{"formula": "trigonal Ga2O3", "sg": "P-3m1, #164", "xc": "r2SCAN+rVV10", "average volume per atom [A^3/atom]": 10.8, "experiment": "Ga2O3 (C2/m): volume = 10.44 Å³/atom (273 K, diffraction)"}
{"formula": "monoclinic LiBiO2(OH)2", "sg": "P2_1/c, #14", "xc": "r2SCAN+D4", "G [GPa]": 40, "modulus of elasticity [GPa]": 100}